First-principles data

Calculations on the (010) surface of FeCoNi in Imm2 (5.3 Å film) with PBEsol yield a net moment of 1.77 μB/atom.

Calculations on rhombohedral Fe$_{2}$O$_{3}$ in No. 167 with PBE yield a volume of 8.8 Å³/atom. Experiment gives Fe2O3 (R-3c) a volume of 10.04 Å³/atom (diffraction).

With GFN1-xTB (tight binding), we obtain for zincblende AlAs in No. 216 a volume of 21.7 Å³/atom. When AlAs (F-43m) is measured, the volume is 22.67 Å³/atom (diffraction).

Calculations on VCrAs2 in Pmc21 with r²SCAN yield a lattice constant a of 3.306 Å, a lattice constant b of 6.151 Å and a lattice constant c of 5.712 Å.